| Crystal | Space group | Case | expt. | Functional | Remark | Highest phonon wavenumber at q = 0 (without LO–TO splitting) [cm^-1] |
|---|---|---|---|---|---|---|
| TiSi (titanium monosilicide) | #65 | under biaxial strain of +0.8% in the (010) plane | - | DFT (PBEsol) | without LO-TO splitting | 356 |
| 1T-PtSe2 | P-3m1 | at 2 GPa | - | PBE+D3(BJ) | without LO-TO splitting | 219 |
| Ag₅Al₃Sb₄ (silver aluminum antimonide) | #25 | - | - | PET-MAD-S 1.6 (machine-learned potential) | without LO-TO splitting | 211 |
| cubic barium metatitanate | - | - | BaTiO3 (P4mm): highest zone-centre phonon = 515 cm⁻¹ (single crystal, Raman) | DFT (PBEsol) | without LO-TO splitting | 467 |